rVV10 predicts that NbOClBr2 (space group C2) ([100] axis strained uniaxially by -1.6%) (remark: without LO-TO splitting) has a highest Γ-point phonon frequency of 599 cm⁻¹.
LDA+U gives ZnO2 (space group Pa-3) (+3% biaxial strain in the (001) plane) (remark: without LO-TO splitting) a highest Γ-point phonon frequency of 896 cm⁻¹.
PET-OMat-S (machine-learned potential) predicts that MgHg2ZnTe4 (space group P3m1) (+1.12% shear strain between [11-20] and [0001]) (remark: without LO-TO splitting) has a highest Γ-point phonon frequency of 248 cm⁻¹.
DFT (r2SCAN) gives indium phosphide (InP) ([110] axis strained uniaxially by +2.4%) (remark: without LO-TO splitting) a highest Γ-point phonon frequency of 296 cm⁻¹. Experimentally, unstrained InP (zincblende, F-43m) has a highest zone-centre phonon of 308.2 cm⁻¹ (4.2 K, quoted from earlier work).
PET-MAD-S 1.6 (machine-learned potential) predicts that ordered Hg0.125Zn0.875Se (space group P3m1) (remark: without LO-TO splitting) has a highest Γ-point phonon frequency of 239 cm⁻¹.
rVV10 gives NbMo2Se2Te4 (space group P3m1) (at 1.5 GPa) (remark: without LO-TO splitting) a highest Γ-point phonon frequency of 276 cm⁻¹.
DFT (r2SCAN) predicts that HfPdCuSn (space group F-43m) (remark: without LO-TO splitting) has a highest Γ-point phonon frequency of 148 cm⁻¹.
DFT (r2SCAN) predicts that Zr2CoIr3In2 (space group C222) (+3% isotropic strain within the (010) plane) (remark: without LO-TO splitting) has a highest Γ-point phonon frequency of 241 cm⁻¹.
DFT (r2SCAN) gives Mo2Cr3Fe (space group R-3m) ([11-20] axis strained uniaxially by +1.5%) (remark: without LO-TO splitting) a highest Γ-point phonon frequency of 374 cm⁻¹.
r2SCAN+D3(BJ) predicts that BiSbOS2 (space group P4/nmm) (+1.5% isotropic strain within the (001) plane) (remark: without LO-TO splitting) has a highest Γ-point phonon frequency of 488 cm⁻¹.
rVV10 gives iodine trifluoride (IF3) (space group Cmc21) (under 1 GPa) (remark: without LO-TO splitting) a highest Γ-point phonon frequency of 545 cm⁻¹.
optB88-vdW gives rock-salt scandium nitride (space group Fm-3m) (remark: without LO-TO splitting) a highest Γ-point phonon frequency of 283 cm⁻¹. Measurements on ScN (Fm-3m) find a highest zone-centre phonon of 340.7 cm⁻¹ (film, spectroscopic ellipsometry).
DFT-PBEsol predicts that Pb2Cd2S3Te (space group Pm) (remark: without LO-TO splitting) has a highest Γ-point phonon frequency of 290 cm⁻¹.
DFT (r2SCAN) gives LaCeIr2Ga6 (space group Amm2) (remark: without LO-TO splitting) a highest Γ-point phonon frequency of 251 cm⁻¹.
hybrid DFT (HSE06) predicts that BaNiRhP2 (space group I-4m2) (remark: without LO-TO splitting) has a highest Γ-point phonon frequency of 368 cm⁻¹.
r2SCAN+D3(BJ) gives wurtzite beryllium oxide (remark: without LO-TO splitting) a highest Γ-point phonon frequency of 905 cm⁻¹. In the lab, it shows a highest zone-centre phonon of 1097 cm⁻¹ (bromellite, Raman).
DFT-PBEsol predicts that KBaTa2O6 (space group Fm-3m) (remark: without LO-TO splitting) has a highest Γ-point phonon frequency of 817 cm⁻¹.
DFT (LDA) gives Sc2O3 (space group C2/m) (remark: without LO-TO splitting) a highest Γ-point phonon frequency of 687 cm⁻¹. In the lab, Sc2O3 (Ia-3) shows a highest zone-centre phonon of 669 cm⁻¹ (powder, Raman).
DFT-PBEsol predicts that Cu2CdSiS2Te2 (space group C2) (remark: without LO-TO splitting) has a highest Γ-point phonon frequency of 459 cm⁻¹.
DFT (r2SCAN) gives CaLa2TiO6 (space group R-3) (remark: without LO-TO splitting) a highest Γ-point phonon frequency of 695 cm⁻¹.
DFT (r2SCAN) gives ordered Mg0.5Cd0.5S (space group P3m1) ([1-100] axis strained uniaxially by -1%) (remark: without LO-TO splitting) a highest Γ-point phonon frequency of 334 cm⁻¹.
hybrid DFT (HSE06) gives K2AgIrCl6 (space group P-3m1) (remark: without LO-TO splitting) a highest Γ-point phonon frequency of 323 cm⁻¹.
PET-OMat-S+D3(BJ) (machine-learned potential) predicts that HfZrS3Se (space group Pm) ([001] axis strained uniaxially by +1%) (remark: without LO-TO splitting) has a highest Γ-point phonon frequency of 317 cm⁻¹.
DFT-PBEsol predicts that SrCaAl4O8 (space group F-43m) (remark: without LO-TO splitting) has a highest Γ-point phonon frequency of 780 cm⁻¹.